Computed values

DFT-PBEsol gives EuVO4 (europium orthovanadate) (space group I41/amd, No. 141) a lattice constant a of 7.237 Å, a lattice constant c of 6.331 Å, a density of 5.347 g/cm³ and a mean distance to the nearest neighbour of 1.818 Å. Measurements on EuVO4 (I41/amd) find a = 7.237, c = 6.367 Å (zircon).
DFT-r2SCAN gives ordered In0.8Al0.2Sb (space group R3m, No. 160) (remark: doubtful: it includes the strain energy of another functional's geometry) a formation energy of -0.24 eV/atom.
DFT (LDA) predicts that ordered Ge0.5Si0.5O2 (space group C2, No. 5) (+1.5% biaxial strain in the (001) plane) has a mean electron effective mass of 0.63 m_e.
PET-MAD-S 1.6 (machine-learned potential) predicts that Hf2WTiO8 (space group C2/m, No. 12) (+1.6% biaxial strain in the (010) plane) has an energy relative to the unstrained cell of 5.416 meV/atom and a mean in-plane stress, positive in tension of 4.814 GPa.
HSE06@PBE gives BeSe (beryllium selenide) (space group F-43m, No. 216) (on the lattice of BeS) a calculated band gap of 3.00 eV. Experiment gives unstrained BeSe (adamantine, F-43m) a band gap of 4.3 eV (300 K).
HSE06@PBE gives ordered Hf0.25Zr0.75O2 (space group Pmm2, No. 25) (+2.25% shear strain between [100] and [010]) a calculated smallest direct gap of 6.143 eV.
DFT-PBE gives CoGe2TeO6 (space group Fm-3m, No. 225) a density of states within about 0.2 eV of the Fermi level of 0.645 states/eV per atom, a spin polarisation near the Fermi level of -98.15 % and a largest spin moment on one atom of 2.436 μB.
GW (G₀W₀@PBE) gives zinc-blende aluminum phosphide (+0.75% uniaxial strain along [001]) a calculated smallest direct gap of 4.288 eV. Measurements on unstrained AlP (zincblende, F-43m) find a smallest direct gap of 3.62 eV (300 K, excitonic gap, photoluminescence).
PET-OMAD-S (machine-learned potential) predicts that half-Heusler ScAuSn (space group F-43m) has a bulk modulus of 94 GPa.
GFN1-xTB (tight binding) gives ordered Hf0.25Ti0.75O2 (space group Cm, No. 8) (+1% biaxial strain in the (100) plane) (remark: doubtful) a hole mass (harmonic mean over directions) of 4.574 m_e.
DFT-r2SCAN predicts that CsCl-type rubidium iodide has a volume of 43.6 Å³/atom. In the lab, RbI (Fm-3m) shows a volume of 49.47 Å³/atom (diffraction).
PBE+U predicts that CaCdCr4O8 (space group Pmmn, No. 59) has a largest spin moment on one atom of 2.920 μB.
DFT (LDA) gives L12 LaSn3 (space group Pm-3m) (+1.5% uniaxial strain along [001]) (remark: without LO-TO splitting) a highest zone-center phonon frequency of 149 cm-1.
DFT-PBE gives W3MoSi8 (space group C2/m) (at 2.5 GPa) a calculated band gap of 0.00 eV.
SevenNet-l3i5 (machine-learned potential) predicts that SnGeTiSiO8 (space group Imm2, No. 44) has a lowest optical phonon at the zone centre (negative if imaginary) of 114.7 cm⁻¹.
PBE+D4 predicts that Ga2AlAs3 (space group P3m1, No. 156) (-2.4% biaxial strain in the (10-10) plane, other dimensions held) has a calculated smallest direct gap of 1.009 eV.
DFT (LDA) gives ZnHgTe2 (space group R3m) (+2% biaxial strain in the (0001) plane, other dimensions held) an energy relative to the unstrained cell of 8.265 meV/atom and a mean in-plane stress, positive in tension of 2.058 GPa.
vdW-DF-cx gives w-boron nitride (space group P63mc, No. 186) (+1.6% biaxial strain in the (11-20) plane) a hole mass (harmonic mean over directions) of 0.694 m_e, an energy relative to the unstrained cell of 9.699 meV/atom and a mean in-plane stress, positive in tension of 15.79 GPa.
optB86b-vdW predicts that Hf5NbCN5 (space group P3m1, No. 156) (at 8 GPa) has a density of states within about 0.4 eV of the Fermi level of 0.294 states/eV per atom.
DFT (LDA) gives ordered HgS0.5Se0.5 (space group Cm, No. 8) (remark: doubtful: it includes the strain energy of another functional's geometry) a formation energy of -0.20 eV/atom.
r²SCAN+rVV10 gives ordered In0.5Al0.5P (space group R3m, No. 160) (+1.2% uniaxial strain along [11-20]) a volume of 23.0 Å³/atom.
DFT-r2SCAN gives Nb3P (space group I-42m) a density of states within about 0.4 eV of the Fermi level of 0.782 states/eV per atom.
DFT-PBEsol predicts that WMoIrCoCu4 (space group Amm2, No. 38) (-1% biaxial strain in the (001) plane) has a density of states within about 0.2 eV of the Fermi level of 0.979 states/eV per atom, an energy relative to the unstrained cell of 2.566 meV/atom and a mean in-plane stress, positive in tension of -3.046 GPa.
DFT-PBEsol gives TiNiCuAl (space group P4mm, No. 99) a volume of 12.9 Å³/atom.
PBE0@PBE gives KTaO3 (space group R-3) a calculated band gap of 7.12 eV. In the lab, KTaO3 (perovskite) shows a band gap of 3.5 eV (indirect).
DFT-PBEsol predicts that LaYH6O6 (space group P-6, No. 174) (+2.4% biaxial strain in the (0001) plane, other dimensions held) has a hole mass (harmonic mean over directions) of 1.021 m_e, an energy relative to the unstrained cell of 4.345 meV/atom and a mean in-plane stress, positive in tension of 3.074 GPa.
rev-vdW-DF2 predicts that a two-dimensional crystal of GaTe (gallium telluride) (remark: doubtful) has a hole mass (harmonic mean over directions) of 2.106 m_e.
DFT-r2SCAN predicts that Ni3Fe (space group R-3m, No. 166) (remark: doubtful: it includes the strain energy of another functional's geometry) has a formation energy of 0.00 eV/atom.
LDA+U predicts that CsRbMnHgF6 (space group P4/nmm) (remark: doubtful) has a mean electron effective mass of 1.39 m_e.
DFT (LDA) gives ordered MoReS3.5Se0.5 (space group P3m1, No. 156) a density of states within about 0.4 eV of the Fermi level of 0.394 states/eV per atom.
DFT (LDA) predicts that MnS2 (space group Pnma) has a density of states within about 0.4 eV of the Fermi level of 0.566 states/eV per atom and a largest spin moment on one atom of 1.891 μB. In the lab, MnS2 (pyrite, Pa-3) shows an ordered moment of 5 μB (for Mn).
DFT-PBE gives CsTlBr3 (space group Pm-3m, No. 221) (+3% uniaxial strain along [110]) a volume of 40.9 Å³/atom.